Simulation summary

We ran HSE06 on Ba2MnTeO6 [Fm-3m] (+0.75% biaxial strain in the (001) plane) (remark: not the ground state) and found that its calculated band gap is 2.2 eV.
When GaNiTa [P-6m2, hexagonal] is calculated with HSE06, the calculated band gap is 0.0 eV.
We ran TASK on Cs2SrMnI2Br4 [I4/mmm] and found that its calculated band gap is 4.5 eV.
When AgZnPd<sub>6</sub>Fe<sub>4</sub> [I4/mmm, tetragonal] is calculated with PBEsol+SOC, the calculated band gap is 0.0 eV.
When Pb4STe3 [C2/m] is calculated with WC, the calculated band gap is 0.6 eV.
We ran optB86b-vdW on TaRhCoZn [I-4m2] and found that its calculated band gap is 0.0 eV.
When Nb2VRh [P4/mmm] (+4.5% biaxial strain in the (001) plane) is calculated with PBEsol, the calculated band gap is 0.0 eV.
When AgNiY [Cmcm, orthorhombic] (on the lattice of YPtAg) is calculated with HSE06, the calculated band gap is 0.0 eV.
We ran r2SCANh on Sr2Sn [Fm-3m] (at 2 GPa) and found that its calculated band gap is 1.0 eV.
We ran LDA on AgSeO3 [P21/m] (+3% biaxial strain in the (001) plane) and found that its calculated band gap is 0.7 eV.
As measured, unstrained As (amorphous) has a band gap of 1.18 eV (300 K). We ran r2SCAN+D3(BJ) on gray As [R-3m] (-2% uniaxial strain along [11-20]) and found that its calculated band gap is 0.0 eV.
When Zn<sub>2</sub>AuTi [P4/mmm, tetragonal] is calculated with PBEsol, the calculated band gap is 0.0 eV.
When ordered CsK<sub>0.5</sub>Rb<sub>0.5</sub>AuP [Pm, monoclinic] is calculated with DSH, the calculated band gap is 1.9 eV.
In the lab, HfO2 (phase not stated) shows a band gap of 5.6 eV (approximate, gate dielectric). We ran r²SCAN on HfO2 [Pca21] (-4.5% uniaxial strain along [001]) and found that its calculated band gap is 4.9 eV.
When TaO [P4/nmm] (on the lattice of VO) is calculated with HSE06, the calculated band gap is 0.0 eV.
We ran SCAN on B<sub>2</sub>CTe [I-42d, tetragonal] and found that its calculated band gap is 0.4 eV.
We ran PBEsol on In<sub>2</sub>Mg<sub>6</sub>N [P4/mmm, tetragonal] and found that its calculated band gap is 0.0 eV.
We ran HSE06 on NiCoIn<sub>2</sub>Sb<sub>2</sub> [R3m, rhombohedral] and found that its calculated band gap is 0.0 eV.
In the lab, ZnGa2Se4 (defective stannite, I-42m) shows a band gap of 2.32 eV (single crystal, 298 K, optical absorption). When zinc gallium selenide [P-42m, tetragonal] is calculated with HSE06, the calculated band gap is 2.1 eV.
We ran HSE06 on ordered BaPdTe<sub>0.75</sub>Se<sub>0.25</sub> [Imm2, orthorhombic] (+3% biaxial strain in the (010) plane, other dimensions held) and found that its calculated band gap is 0.5 eV.
When ordered Rb<sub>0.5</sub>Li<sub>0.5</sub>GaS<sub>2</sub> [I-4, tetragonal] (+2% biaxial strain in the (100) plane) is calculated with DD-RSH-CAM, the calculated band gap is 4.2 eV.
When Hg<sub>2</sub>AgBSe<sub>2</sub>S<sub>2</sub> [Pmn2<sub>1</sub>, orthorhombic] is calculated with HSE06, the calculated band gap is 1.2 eV.
We ran LDA on Ta3Mo [P4/nmm] and found that its calculated band gap is 0.0 eV.
We ran GW (G0W0 from HSE06) on Li2HgPbO4 [I-42m] and found that its calculated band gap is 2.0 eV.